First-principles data

cubic hafnium pyrovanadate (Pa-3), zirconium dopant on a vanadium site (Zr_V), substituted fraction x = 1/8
functional: HSE06 hybrid DFT
substitution energy: 1.49 eV

YPd₂ZnGa₂ intermetallic (P-3m1), (11-20) surface, 4.3 Å slab
functional: HSE06 hybrid DFT
remark: doubtful
density of states within about 0.2 eV of the Fermi energy: 0.419 states/eV per atom

V₆Mo intermetallic (C2/m)
functional: HSE06 hybrid DFT
calculated band gap: 0.00 eV

ordered Sc₀.₂In₀.₈N (I4/m), (100) surface, 7.3 Å slab
functional: HSE06 hybrid DFT
remark: doubtful: the cells may differ in a second way, such as a distortion that only some of them made, so their differences needn't come from the stated change
ionization energy: 4.72 eV

Zn2SnS4 (P-42m)
functional: r2SCAN meta-GGA
strong-absorption edge at α = 10 × 10⁴ cm⁻¹: 3.000 eV
optical reflectance for 589 nm light: 20.34 %
589 nm refractive index: 2.634
k (589 nm): 0.143
193 nm refractive index: 2.300
k (193 nm): 1.802

Ti2AlC (R3m), V substituting for Ti (site 1 of 2), 1 in 14
functional: r2SCAN+D3(BJ)-ATM
substitution energy: 0.43 eV

CsCl-type iron monosilicide, hafnium dopant on an iron site (Hf_Fe), substituted fraction x = 1/16
functional: r2SCAN meta-GGA
substitution energy: 3.77 eV

Hf2V3Fe (P63/mmc), (10-10) surface, 8.9 Å film
functional: GGA-PBEsol
vacuum work function: 3.76 eV

Hf₂CN (I4₁/amd), (001) surface, 9.1 Å slab
functional: GGA-PBEsol
density of states within about 0.2 eV of the Fermi energy: 0.172 states/eV per atom

phi-AgIn₂, copper dopant on a silver site (Cu_Ag), substituted fraction x = 1/8
functional: r2SCAN+D3(BJ)
substitution energy: 0.14 eV

Ni₃InC (nickel indium carbide) (R-3m), chlorine dopant on a carbon site (Cl_C), substituted fraction x = 1/7
functional: r2SCAN+SOC
remark: doubtful: it includes the strain energy of another functional's geometry
substitution energy: 1.33 eV

CoPtNi₂ intermetallic (I-4m2), (100) surface, 3.6 Å slab
functional: HSE06 hybrid DFT
total magnetic moment per atom: 1.17 μ_B/atom

LuPO4 (I41/a), (001) surface, 11.0 Å film
functional: HSE06 hybrid DFT
calculated direct gap E_g,dir: 6.698 eV
experiment: bulk LuPO4 (I41/amd): optical gap 8.6 eV (host exciton creation energy)

ordered Ga₀.₅Al₀.₅N (R3m), carbon dopant on a nitrogen site (C_N) (next to 1 Al and 3 Ga), substituted fraction x = 1/16
functional: HSE06 hybrid DFT
calculated largest energy gap near the Fermi level: 2.911 eV
calculated highest occupied to lowest unoccupied eigenvalue gap: 0.000 eV

Al8C3N4 (R-3m), Sn substituting for Al (next to 1 C and 3 N), 1 in 24
functional: DFT-LDA
density of states within about 0.4 eV of the Fermi energy: 0.050 states/eV per atom

diindium pentatelluride(II), two-dimensional crystal, 1 layer thick
functional: PET-MAD-S 1.6+D3(BJ) (machine-learned potential)
cleavage energy: 0.32 J m-2